Computed values

RbAgSiH₆ (space group No. 149) by SevenNet-0+D3(BJ) (machine-learned potential) => formation energy -0.06 eV per atom
KYHfTiO₆ (space group No. 216) by GW (G0W0@HSE06) => computed lowest direct bandgap 4.305 eV
Sc₃ZnC (space group No. 63) by hybrid DFT (HSE06) => computed bandgap 0.00 eV
Y2Rh5P2 (space group P4/mmm) by hybrid DFT (HSE06) => formation energy -1.24 eV per atom
C₄H₅F₂NO₂ (space group No. 14) by r2SCAN+D3(BJ) => cell volume per atom 8.9 Å^3/atom; vs experimental value: volume 9.49 Å³/atom (293 K, diffraction)
MoTaS₂Se₂ (space group No. 187), (0001)-plane biaxial strain: +1.6% by rVV10 => density of states within about 0.2 eV of the Fermi energy 0.483 states/eV per atom
omega-Ti, -0.5% axial strain in the [0001] direction by GFN1-xTB (tight binding) => E_strain 0.152 meV atom⁻¹, tension-positive uniaxial stress -1.057 GPa
Hf5Ta (space group P-62m) by DFT (r2SCAN) => formation energy 0.09 eV per atom
Pt₂Al₃ (space group No. 164) by DFT-PBEsol => a-axis length 4.202 Å, unit-cell parameter c 5.187 Å, calculated density 9.862 g/cm3, average nearest-neighbor distance ⟨dNN⟩ 2.514 Å; vs experimental value: a = 4.208, c = 5.172 Å (Ni2Al3 type); Pt2Al3 (phase not stated): density 9.862 g/cm³ (phase stable below 1794 K, X-ray)
rhombohedral KNbO₃ (space group No. 160), under biaxial strain of -4.5% in the (11-20) plane, other dimensions fixed by PET-OMAD-S (machine-learned potential) => E_strain 62.19 meV atom⁻¹, mean in-plane stress σ∥ (positive = tensile) -20.33 GPa
Rh2PbAs (space group Pmc21), on the lattice of Rh2GeAs by HSE12 => density of states within about 0.2 eV of the Fermi energy 0.119 states/eV per atom
VMoWReSe₈ (space group No. 25) by PBEsol+DMFT => max. long-lived d moment (PM state) 0.349 Bohr magnetons, largest instantaneous d-shell magnetic moment 1.862 Bohr magnetons, quasi-particle mass in units of the bare band mass 1.121
VO₂(R), +3% axial strain in the [110] direction by hybrid DFT (HSE06) => magnetization M 0.33 μ_B/atom
Ga2Zn2O5 (space group P-3m1) by rev-vdW-DF2 => CBM effective mass 0.24 mₑ
Ni₅Si (space group No. 189) by PET-MAD-S 1.6 (machine-learned potential) => cell volume per atom 10.4 Å^3/atom
Sr₂SiH₈ (space group No. 12) by MS2 (remark: doubtful: it includes the strain energy of another functional's geometry) => formation energy -0.33 eV per atom